Simulation summary

HSE06 predicts that anatase-type SnO2 has a calculated least direct gap of 3.95 eV, a density of 6.17 g/cm³ and an energy above competing phases of 67 meV/atom. When SnO2 (P42/mnm) is measured, the band gap is 3.6 eV (300 K, optical). When SnO2 (cassiterite, P42/mnm) is measured, the density is 6.95 g/cm³ (single crystal). HSE06 predicts that kirchhoffite (CsSi2BO6) has a calculated least direct gap of 7.17 eV.